At the HSE06 hybrid DFT level, Sr4In2S5 (space group #166) shows a theoretical band gap of 1.52 eV.
At the HSE06 hybrid DFT level, pyrite PtN2 shows a theoretical band gap of 2.66 eV.
According to DD-r2SCANH with spin-orbit coupling, BeB2Se4 (space group #82) has a theoretical band gap of 2.99 eV.
At the r2SCAN meta-GGA level, ordered CdMn2Se0.75S2.25 (space group #115) shows a theoretical band gap of 1.56 eV.
According to r2SCAN meta-GGA, Ga2SiS (space group #160) has a theoretical band gap of 0.00 eV.
According to r2SCAN+rVV10, PdBi2 (space group #140) has a theoretical band gap of 0.00 eV. Experiment gives PdBi2 (phase not stated) a band gap of 0 eV (a metal, no gap).
According to r2SCANh, HfW2O8 (space group #198) has a theoretical band gap of 5.29 eV.
According to HSE06 hybrid DFT, Pb2SnO6 (space group P42/mnm) has a theoretical band gap of 1.00 eV.
According to r2SCAN meta-GGA, Sn19Ge4 (space group #217) has a theoretical band gap of 0.44 eV.
According to DD-r2SCANH with spin-orbit coupling, Lu2S3 (space group R-3c) has a theoretical band gap of 3.92 eV. Experiment gives it a band gap of 3.18 eV (corundum).
At the r2SCAN meta-GGA level, Ta4ON4 (space group I4/m) shows a theoretical band gap of 0.00 eV.
According to HSE06 hybrid DFT, SrS2O6 (space group #166) has a theoretical band gap of 6.48 eV.
At the r2SCANh level, BaTi2O3F4 (space group C2/m) shows a theoretical band gap of 3.99 eV.
According to r2SCAN meta-GGA, ordered CuTaTe0.5Se1.5 (space group #156) has a theoretical band gap of 0.00 eV.
At the HSE06 hybrid DFT level, KNa4(CN2)2(N3) (space group #12) shows a theoretical band gap of 4.28 eV.
According to HSE06 hybrid DFT, PbGe2I6 (space group R-3) has a theoretical band gap of 2.68 eV.
According to HSE06+D3, Al2SnTe (space group #122) has a theoretical band gap of 1.60 eV.
At the HSE06 hybrid DFT level, Cs7NbBi2Sb2 (space group #31) shows a theoretical band gap of 1.25 eV.
According to HSEsol, wurtzite AlAs (space group #186) has a theoretical band gap of 2.33 eV. Measurements on AlAs (F-43m) find a band gap of 2.16 eV (298 K).
At the r2SCAN+rVV10 level, CuC5O2N2H3Br (space group #26) shows a theoretical band gap of 0.00 eV.
At the r2SCAN+rVV10 level, BaPb2F6 (space group #189) shows a theoretical band gap of 3.65 eV.
According to HSE06 hybrid DFT, La2MoO6 (space group #142) has a theoretical band gap of 4.00 eV. In experiments on it, the optical gap is 3.65 eV (at an unstated temperature, by reflection spectroscopy, on a powder).
According to HSE06 hybrid DFT, ScAl16N17 (space group Cmc21) has a theoretical band gap of 4.36 eV.
According to DD-r2SCANH with spin-orbit coupling, Sr2CdP2 (space group #36) has a theoretical band gap of 1.87 eV.